Simulation summary

LuSeS (P4/nmm) | vdW-DF3-opt2 | calculated electronic band gap 0.0 eV
CaTl2Bi2Se2 (R-3m) | r2SCAN+rVV10 | ρ 7.60 g/cc | E_hull (compound itself excluded from the hull) 36 meV per atom | cohesion energy 3.30 eV/atom
In2Pb4Sn (R-3m) | DFT-LDA | V/N 28 Å^3/atom
Ag2TeS3 (Cc) | r2SCAN+rVV10 | V/N 23 Å^3/atom [measured: volume 22.90 Å³/atom (diffraction)]